Computed values

Calculations on PtZrGe (space group F-43m, No. 216) with GGA-PBE yield a formation enthalpy of -1.0 eV atom⁻¹.
With AM05, we obtain for SnGe2Se3 (space group P-3m1, No. 164) ((0001) biaxial strain, ε = +2%) an E_strain of 5.463 meV per atom and an average in-plane stress (tensile positive) of 1.882 GPa.
With GGA-PBE, we obtain for ordered Mg0.8Zn0.2O (space group R-3m, No. 166) ((10-10) biaxial strain, ε = -1.5%) an a-axis lattice constant of 3.028 angstrom, a lattice parameter c of 36.38 angstrom, a crystal density of 4.232 g/cm³, a mean distance to the closest neighbouring atom of 2.103 angstrom, a minimum first-shell distance around Zn of 2.131 angstrom and a maximum first-shell Zn–neighbour separation r_max of 2.178 angstrom.
With GGA-PBEsol, we obtain for Al3NPAs (space group P3m1, No. 156) (remark: doubtful: it includes the strain energy of another functional's geometry) a formation enthalpy of -0.5 eV atom⁻¹.
With GGA-PBE, we obtain for GeSiN2O (space group P21) (+2.25% biaxial strain in the (100) plane) (remark: doubtful) a hole effective mass mh* harmonically averaged over directions of 6.575 m0 and an E_strain of 9.395 meV per atom.
Calculations on Nb2ZrH4 (space group I4_1/a, No. 88) with PBE+D2 yield a density of states N(E) averaged over approximately EF ± 0.4 eV of 0.444 states/eV per atom.
Experimentally, unstrained MgTe (F-43m) has a band gap of 3.5 eV (quoted in the Experimental column of Table 1). Calculations on B1 MgTe (+2% [111] uniaxial strain) with LDA (VWN) yield a calculated smallest direct gap of 2.073 eV.
With GGA-PBEsol, we obtain for H3Cu2O3Cl (space group R-3m, No. 166) a density of states N(E) averaged over approximately EF ± 0.4 eV of 0.417 states/eV per atom.